formula	symmetry	method	average volume per atom [Å3/atom]	experiment
KNbO3	Cc	DFT (r2SCAN)	14.9	KNbO3 (P4mm): volume = 12.98 Å³/atom (diffraction)
AgGe2Br5	C2/m	r²SCAN+rVV10	28.6	-
NiBe2	R3m	DFT (r2SCAN)	8.8	-
LiBeN	P2_1/c	vdW-DF3-opt2	8.4	volume = 8.58 Å³/atom (diffraction)
In8SbAs7	F-43m	r²SCAN+rVV10	28.9	-
BaPb4O5	P4/n	hybrid DFT (HSE06)	23.4	-
LaScNi2Bi2	P-4m2	DFT (r2SCAN)	22.8	-
Hf2Mn3Co	P4_332	DFT (r2SCAN)	15.5	-